HoAu2 (I4/mmm) by MS2 → atomic volume 20 Å^3/atom; vs observed: volume = 20.15 Å³/atom (diffraction)
Sr2SnS3F2 (Pnma), r2SCAN-optimized structure by HSE06 with spin-orbit coupling → calculated band gap E_g 3.2 eV; vs observed: Sr2SnS3F2 (orthorhombic): band gap = 3.06 eV
columbite cobalt niobate by HSE06 → calculated band gap E_g 3.8 eV
half-Heusler ZrCoSb by BLYP → effective isotropic shear modulus μ 67.1 GPa, polycrystalline Young's modulus E 169 GPa, polycrystalline Poisson's ratio ν 0.262, elastic stiffness coefficient c11 229 GPa, elastic stiffness coefficient c12 63.5 GPa, elastic stiffness coefficient c13 63.5 GPa; vs observed: Young's modulus = 207 GPa (half-Heusler, polycrystal, PEM)
beta-pyrochlore CsOs2O6 by PBE+D3 → unit-cell edge length a 10.200 angstrom; vs observed: a = 10.149 Å (β-pyrochlore)
ZnAl2O4 spinel (Fd-3m) by MS2 → effective isotropic shear modulus μ 107 GPa, polycrystalline Young's modulus E 276 GPa, polycrystalline Poisson's ratio ν 0.284, elastic stiffness coefficient c11 305 GPa, elastic stiffness coefficient c12 168 GPa, elastic stiffness coefficient c13 168 GPa; vs observed: shear modulus = 95.1 GPa (gahnite, Voigt-Reuss-Hill average, Brillouin scattering), Young's modulus = 230 GPa (ceramic), C11 = 295 GPa (spinel, single crystal, 298 K, Brillouin scattering), C12 = 163 GPa (spinel, single crystal, 298 K, Brillouin scattering)
antimony pentoxide (Sb2O5) (C2/c) by MS2 → atomic volume 12 Å^3/atom; vs observed: volume = 11.37 Å³/atom (diffraction)
WAl4 (Cm) by optB88-vdW → formation energy from the elements -0.2 eV atom⁻¹